Computed values

Formula & Symmetry & Case & Method & Remark & Theoretical band gap [eV] & experiment \\
\hline
AgCuO & Cmme, no. 67 & +2% uniaxial deformation along [001] & GW (G₀W₀@LDA) & doubtful: the step to a band edge, which was taken from another method's bands, may not hold here & 0.93 & - \\
TiMoN2 & P-6m2, no. 187 & +1.5% uniaxial deformation along [0001] & r²SCAN & - & 0.00 & - \\
Ga3AlN4 & P-43m, no. 215 & under biaxial strain of -2% in the (001) plane & GGA-PBEsol & - & 2.38 & Ga3AlN4 (alloy, P63mc): band gap = 3.95 eV (film, 106 nm, 300 K, spectroscopic ellipsometry) \\
Ti5Pt3Si8 & Pm, no. 6 & - & LAK & - & 0.00 & - \\
Sr2HfZrO6 & P4/mmm, no. 123 & - & HSE06@PBE & - & 5.31 & - \\
α-calcium difluoride & - & +1.5% uniaxial deformation along [110] & GW (G₀W₀@PBE) & - & 10.47 & unstrained CaF2 (fluorite, Fm-3m): band gap = 12.2 eV (low temperature) \\
SnC (tin monocarbide) & P3m1, no. 156 & - & GGA-PBE & - & 0.71 & - \\
ZrGe3O8 & Pmmm, no. 47 & - & HSE & - & 2.63 & - \\
Hg5S3SeTe & R3m & -3% biaxial strain in the (0001) plane & PBE+D3 & - & 0.00 & - \\
TiSiO4 (titanium orthosilicate) & P21, no. 4 & at the lattice parameters of SiGeO4 & GGA-PBE & - & 4.24 & - \\
SnSi3 & P-4m2, no. 115 & - & HSEsol & - & 0.72 & - \\
WMoS2Se2 & R3m, no. 160 & pressurized to 2 GPa & r²SCAN & - & 0.58 & WMoS2Se2 (alloy, P63/mmc): optical gap = 1.74 eV (nanostructure, UV-Vis absorbance) \\
MoSSe & P-6m2 & -0.5% uniaxial strain along [11-20] & GW (G₀W₀@PBE) & - & 1.12 & MoSSe (P3m1): optical gap = 1.68 eV (film, 1 layer, photoluminescence) \\
Hf2TiVO8 & P-42m, no. 111 & at the lattice parameters of Hf2ZrTiO8 & PBEsol+U & - & 1.80 & - \\
BaMgSi & P4/nmm, no. 129 & - & GGA-PBEsol & - & 0.00 & - \\
Al8As7Sb & Pm, no. 6 & biaxially strained by +2% in the (001) plane, cell otherwise fixed & HSE06@PBE & - & 1.78 & - \\